Q: What does r²SCAN give for ScZr2 (Immm)?
A: The modulus of elasticity in shear is 29 GPa and the elastic modulus is 78 GPa.

Q: What does r²SCAN give for bixbyite-type Sm2O3?
A: The modulus of elasticity in shear is 58 GPa and the elastic modulus is 152 GPa.
In experiments on it, the Young's modulus is 183 GPa (cubic). In experiments on Sm2O3 (C2/m), the shear modulus is 54.8 GPa (polycrystal, room-temperature moduli extrapolated linearly to zero porosity).

Task: estimate the r²SCAN result for Ga3 Pd2 Y1 (P6/mmm).
Answer: modulus of elasticity in shear 61 GPa and elastic modulus 158 GPa

Q: What does r²SCAN give for Ge4 Ni3 Zn4 (P-43m)?
A: The modulus of elasticity in shear is 33.9 GPa and the elastic modulus is 92.1 GPa.